Calculated properties

optB88-vdW predicts that CuInAl (Amm2) has a density of states within about 0.4 eV of the Fermi energy of 0.352 states/eV per atom.
DFT-PBEsol gives a (100)-oriented surface of Na2CdSnTe4 (I-42m, tetragonal) (8.2-Å-thick slab) an E_vac − E_VBM of 5.6 eV.
DFT-HSE06 predicts that a (001)-oriented surface of In2WO6 (P42/mnm, tetragonal) (14.5-Å-thick slab) has a calculated energy gap of 2.7 eV.
DFT-PBE predicts that a (11-20)-oriented surface of NiZnSe2 (R-3m, rhombohedral) (3.6-Å-thick slab) has a density of states within about 0.2 eV of the Fermi energy of 1.186 states/eV per atom.
DFT (LDA) gives the point defect V_Te^{0} in 1T-NiTe2 (P-3m1, trigonal) (27-atom simulation cell) a density of states within about 0.4 eV of the Fermi energy of 0.565 states/eV per atom.
PBE+D3(BJ) gives TaMoS2Te2 (P-6m2, hexagonal) a density of states within about 0.4 eV of the Fermi energy of 0.523 states/eV per atom.
DFT-PBEsol predicts that a (100)-oriented surface of ordered Sn0.5Si0.5O2 (I-4, tetragonal) (8.0-Å-thick slab) has a calculated energy gap of 3.0 eV.
DFT (LDA) predicts that the (100) surface of BaCuTeF (P4/nmm) (8.6 Å film) has a calculated energy gap of 1.3 eV. Measurements on bulk BaCuTeF (P4/nmm) find a band gap of 2.3 eV.
DFT-r2SCAN predicts that LaFeSi (P4/nmm, tetragonal) (remark: doubtful) has a density of states within about 0.4 eV of the Fermi energy of 0.764 states/eV per atom.
DFT-PBEsol predicts that Fe7Co5Pt2 (Cmmm, orthorhombic) has a net spin moment of 2.1 μB per atom.
optB88-vdW gives a 2D form of NbSe2 (at an in-plane biaxial strain of +2.4%) (remark: doubtful) a density of states within about 0.4 eV of the Fermi energy of 0.728 states/eV per atom.
DFT-PBE predicts that a (110)-oriented surface of B2 MgPd (6.8-Å-thick slab) has a workfunction of 4.1 eV.
DFT-PBE predicts that the point defect S_I in matlockite-type BaFI (P4/nmm, tetragonal) (1 out of 8) has a substitution energy E_sub of 2.2 eV.
TPSS predicts that a (110)-oriented surface of zinc-blende AlP (3.9-Å-thick slab) has a calculated Eg^dir of 2.613 eV. In the lab, bulk AlP (zincblende, F-43m) shows a smallest direct gap of 3.63 eV (4 K, optical).
WC predicts that a (110)-oriented surface of W (4.5-Å-thick slab) (remark: doubtful: it includes the strain energy of another functional's geometry) has a specific surface energy of 3.4 J/m². In experiments on W (Im-3m), the mean surface energy is 2.9 J/m².
DFT-PBEsol gives the point defect Zn_Al (next to 2 N) in In2Al2N3P (Pmm2, orthorhombic) (1 out of 8) a length of lattice vector a of 3.379 angstrom, a unit cell dimension b of 3.516 angstrom, a cell length c of 9.988 angstrom, an average distance from the dopant site to its 2 nearest neighbors of 2.075 angstrom and a volumetric strain based on volume per atom of -0.096 %.